formula  symmetry  case  functional  remark  result  measured
LaPdGa  P-62m  -  DFT (PBEsol)  -  formation energy per atom -0.84 eV/atom  -
V3Cr2Ru(101) surface  P4/mmm  11.0-Å-thick slab  HSEsol  doubtful: it includes the strain energy of another functional's geometry  surface energy γ 3.69 J/m2  -
Zr4FeNi  I422  cobalt-for-nickel substitution, 1 out of 4  DFT (r2SCAN)  -  energy of substitution 0.26 eV  -
CaScZn4  F-43m  aluminum-for-zinc substitution, 1 out of 16  DFT (PBEsol)  -  N(E) within ~0.4 eV of EF 0.565 states/eV per atom  -
RuB2  Pmmn  Ga substituting for B, 12.5% Ga  DFT (r2SCAN)  doubtful  mean distance between the dopant and its 3 nearest neighbours 2.114 Å  -
K4Y2Sb2Se7I  Cm  two dopants in close proximity  DFT (r2SCAN)  doubtful  pairwise interaction energy ΔE_int (positive = repulsive) -0.425 eV  -
VPtSe3Te  Pm  nanosheet, 1 layer thick  DFT (r2SCAN)  -  N(E) within ~0.2 eV of EF 0.069 states/eV per atom; spin polarisation of the electronic states near the Fermi level 4.79 %; maximum spin magnetic moment on a single atom 1.369 Bohr magnetons  -
BiSb2GaTe6  P1  -  BEEF-vdW  doubtful: the cell's symmetry or starting geometry may have kept it from a lower structure  N(E) within ~0.4 eV of EF 0.282 states/eV per atom  -
Cd6S5Se  P-4m2  mercury-for-cadmium substitution (site 1 of 3), 1 out of 12  hybrid DFT (HSE06)  -  calculated largest eigenvalue gap in the neighborhood of the Fermi level 1.780 eV; calculated energy separation between the highest filled and lowest empty states 1.780 eV  -
dicesium plutonium hexachloride (Cs2PuCl6)  P-3m1  -  HISS  -  calculated largest eigenvalue gap in the neighborhood of the Fermi level 3.946 eV; calculated energy separation between the highest filled and lowest empty states 3.946 eV; maximum spin magnetic moment on a single atom 3.934 Bohr magnetons  -
BaInSb  Pnma  -  DFT (PBEsol)  without LO-TO splitting  highest Γ-point phonon frequency 152 cm⁻¹  -
Cs2Rb2KNaAs2  P3m1  -  hybrid DFT (HSE06)  -  formation energy per atom -0.33 eV/atom  -
NiTi  P21/m  -  MACE-MPA-0 (machine-learned potential)  doubtful  volume per atom 13.8 A^3/atom  volume 13.68 Å³/atom (diffraction)
TiNb2Si2(101) surface  P4/mbm  9.2-Å-thick slab  DFT (LDA)  -  N(E) within ~0.2 eV of EF 0.591 states/eV per atom  -
zinc diphosphide (ZnP2)  Pna2_1  (100) facet, 13.8-Å-thick slab  hybrid DFT (HSE06)  -  average nearest-neighbor distance 2.234 Å; height difference between the highest and lowest nuclei in the film 12.05 Å; shortest interatomic contact 2.168 Å  -
Na2LiRhCl6  R3  neutral rhodium interstitial, supercell size: 30 atoms  DD-RSH-CAM  -  calculated largest eigenvalue gap in the neighborhood of the Fermi level 3.947 eV; calculated energy separation between the highest filled and lowest empty states 3.947 eV; total magnetic moment per cell 1 Bohr magnetons; maximum spin magnetic moment on a single atom 1.700 Bohr magnetons  -
TaNb4Mn5  P4/mmm  (101) surface, 11.9 Å film  vdW-DF3-opt1  -  E_vac − EF 4.06 eV  -
Cs2MnF2Cl4  I4/mmm  neutral fluorine vacancy, supercell size: 36 atoms  DFT (r2SCAN)  -  calculated largest eigenvalue gap in the neighborhood of the Fermi level 0.708 eV; calculated energy separation between the highest filled and lowest empty states 0.708 eV  -
KCuTe(11-20) surface  P6_3/mmc  11.0-Å-thick slab  BLYP  -  electron affinity (EA) 2.45 eV  -
SrRu2BGe2  P4/mmm  -  TASK  -  N(E) within ~0.4 eV of EF 0.334 states/eV per atom  -
BaS2O  Aea2  -  DFT (PBEsol)  doubtful: the cell and its end members may not have kept one structure  mixing enthalpy with respect to Aea2 BaO3 and Aea2 BaS3 119.0 meV atom⁻¹  -
H2CuSe2O6  P21/c  Li substituting for Cu, 1 in 4  r2SCAN+rVV10  not the ground state  total magnetic moment per cell 2 Bohr magnetons; maximum spin magnetic moment on a single atom 0.629 Bohr magnetons  -
PtCuAg4  C2/m  -  DFT (r2SCAN)  -  calculated VBM–CBM gap 0.00 eV  -
MgTaCu4  F-43m  -  DFT (r2SCAN)  -  volume per atom 13.6 A^3/atom  -